First-principles data

Within PBEsol, rhombohedral Ba₂SrWO₆ (R3̄) is found to have a theoretical largest Eg near the Fermi energy of 2.975 eV and a theoretical energy separation between the highest filled and lowest empty states of 2.975 eV. Within r2SCAN+D3(BJ), a sheet of InSbSe3 (R3m) (2 layers) (remark: doubtful) is found to have an ionization potential of 6.03 eV. The (110) surface of BeZnSe2 (I-42d) (3.9 Å film) was studied in PBE, where its average nearest-neighbour interatomic distance equals 2.218 Å, its film thickness (nucleus to nucleus) equals 2.567 Å and its smallest interatomic separation equals 2.147 Å. Within PBE, a neutral missing O atom (4-fold site) in tetragonal Sr₂HfSnO₆ (I4/m) (30-atom simulation cell, with respect to the elemental phases) (remark: doubtful: it includes the strain energy of another functional's geometry) is found to have an E_form of 4.49 eV. Neutral antisite Ti on the Ru sublattice in tetragonal TiRuO₄ (P4̄2₁m) (24-atom simulation cell, with respect to the elemental phases) was studied in PBE, where its E_form equals -5.95 eV. Within PBE+D3(BJ), rhombohedral MnBi₂Se₂Te₂ (R3̄m) is found to have an E_f of -0.28 eV/atom. Within PBEsol, a (1 0 0)-oriented tetragonal SnGeO₄ surface (P4̄2₁m) (9.2-Å-thick slab) is found to have an EA of 6.35 eV. A Rh substitutional on Pt in trigonal PtSeTe (P3m1) (sublattice concentration 1/9) was studied in rev-vdW-DF2, where its density of states within about 0.4 eV of the Fermi energy equals 0.293 states/eV per atom. Within PBEsol, In2Al4AsP5 (P3m1) is found to have an E_f of -0.41 eV/atom. Within HSE03, a Sb substitutional on Ge in stannite-type Cu₂FeGeS₄ (sublattice concentration 1/4) (remark: not the ground state) is found to have a total magnetic moment per cell of 16.5 μB and a largest single-site spin moment (m_max) of 3.361 μB. Within PBEsol, a (101̄0)-oriented trigonal PdCrSb₂ surface (P3̄m1) (7.1-Å-thick slab) is found to have a surface formation energy of 0.92 J/m2. InGaAsSb (R3m) was studied in PBE, where its average volume per atom equals 30.0 Å³ per atom. Within PBE, W substituting for Ti in TiCo2Be (Fm-3m) (25% W) (remark: doubtful) is found to have a density of states within about 0.4 eV of the Fermi energy of 0.522 states/eV per atom. Within PBE, a neutral missing Te atom (site 4 of 4) in monoclinic Ge₇S₂SeTe₄ (Cm) (supercell of 42 atoms) is found to have a mean outward NN displacement Δr around the defect of -0.189 Å and a maximum displacement of a host atom from its unrelaxed position of 1.004 Å. A film, in (110) orientation, of NiAl (nickel monoaluminide) (~8 Å thick) was studied in PW91, where its theoretical electronic band gap equals 0.00 eV. Within PBE, neutral antisite Al on the P sublattice (site 2 of 3) in rhombohedral Al₄P₃Sb (R3m) (supercell of 32 atoms) (remark: doubtful: the moment doesn't fit the electron count, so bands are partly filled on this k-mesh) is found to have a theoretical energy separation between the highest filled and lowest empty states of 0.000 eV. Within PBE+D3(BJ), a Bi substitutional on W (site 1 of 2) in orthorhombic TaW₂MoS₈ (Pmm2) (sublattice concentration 1/4) is found to have a cell parameter a of 3.289 Å, a lattice constant b of 12.03 Å, a lattice constant c of 5.660 Å, an average bond length at the dopant site (6 nearest neighbors) of 2.645 Å and a relative change in volume per atom of 5.792 %. Within PBEsol, a (1 0 1)-oriented tetragonal Hf₂N₂O surface (I4/mmm) (3.7-Å-thick slab) is found to have an EA of 2.32 eV. triclinic Zn₄SnGeSi₂N₈ (P1) was studied in PBE (remark: doubtful), where its E_f equals -0.36 eV/atom. Within r2SCAN, a (112̄0)-oriented trigonal NbSiC₂ surface (P3m1) (8.0-Å-thick slab) is found to have a workfunction of 4.21 eV. Within PBE, monoclinic Sr₄MgZnB₄O₁₂ (C2/m) (remark: doubtful) is found to have a hole conductivity effective mass (directional harmonic mean) of 1.329 m₀. When bulk SiO2 (P42/mnm) is measured, the optical gap is 8.75 eV (single crystal, 290 K, optical absorption threshold). The (100) surface of SiO2 (Pna21) (5.1 Å film) was studied in PBEsol, where its theoretical smallest direct gap equals 5.653 eV. A neutral missing Mo atom in WC-type molybdenum monocarbide (36-atom supercell, Mo-rich conditions) was studied in r2SCAN, where its E_form equals 6.05 eV. A 2D sheet of monoclinic ZrPtS₂Se₂ (Pm) (N = 2 layers) was studied in r2SCAN+D3(BJ), where its cleavage energy Ecl equals 0.41 J/m2.